orthorhombic dichromium boride / PET-OMat-S (machine-learned potential) / V/N: 9.4 A^3/atom [experimental value: Cr2B (I4/mcm): volume 9.67 Å³/atom (diffraction)]
Ni2AuIn2 [P4/mbm, #127] / DFT (PBEsol) / V/N: 15.7 A^3/atom
Sc2Ir6B [Fm-3m, #225] / r2SCAN meta-GGA / formation energy: -0.82 eV/atom
Ba5P4 [Cmce, #64] / r2SCAN meta-GGA / calculated Eg^dir: 1.357 eV